Within r²SCAN+SOC, InPtZr in F-43m, #216 (remark: doubtful: it includes the strain energy of another functional's geometry) is found to have a formation energy of -0.86 eV per atom.
NbCoSi in Pnma was studied in PET-OMat-S (machine-learned potential), where its formation energy equals -0.72 eV per atom.
Within mBEEF, AgSrBa2 in Pnma, #62 (remark: doubtful: it includes the strain energy of another functional's geometry) is found to have a formation energy of -0.18 eV per atom.
Au2SrSiTe3Se in P1, #1 was studied in DFT-LDA (remark: doubtful: it includes the strain energy of another functional's geometry), where its formation energy equals -0.38 eV per atom.
Ti2CoGe in Pmc21 was studied in r2SCAN meta-GGA, where its formation energy equals -0.48 eV per atom.
Sc5GeS5 in C2/m, #12 was studied in GGA-PBEsol, where its formation energy equals -1.83 eV per atom.
Within r²SCAN+D3(BJ), AsSe2 in C2/m, #12 is found to have a formation energy of -0.07 eV per atom.
Within PET-OMat-S (machine-learned potential), PtCo2Fe6 in Immm, #71 is found to have a formation energy of -0.05 eV per atom.
Mg2SrO3 in Immm, #71 was studied in SevenNet-0+D3(BJ) (machine-learned potential), where its formation energy equals -2.79 eV per atom.
Within r2SCAN meta-GGA, Nb5Ga3 in I4/mcm is found to have a formation energy of -0.41 eV per atom. When it is measured, the formation enthalpy is -212 kJ/mol (powder, high-temperature direct synthesis calorimetry).
Within GGA-PBEsol, GaAl2WHf2 in C2/m, #12 is found to have a formation energy of -0.36 eV per atom.
Within OFR2, Pt4Ru5 in I4/mmm, #139 (remark: doubtful: it includes the strain energy of another functional's geometry) is found to have a formation energy of -0.02 eV per atom.
Be8Rb2AsP5 in P2/m, #10 was studied in GGA-PBEsol, where its formation energy equals -0.30 eV per atom.
InCa3O in Pm-3m, #221 was studied in DFT-LDA, where its formation energy equals -1.61 eV per atom.
TaNb2W2Si10 in Fmmm was studied in vdW-DF-cx (remark: doubtful: it includes the strain energy of another functional's geometry), where its formation energy equals -0.45 eV per atom.
Al6Co5Pt in Cmmm, #65 was studied in r2SCAN meta-GGA (remark: doubtful: it includes the strain energy of another functional's geometry), where its formation energy equals -0.65 eV per atom.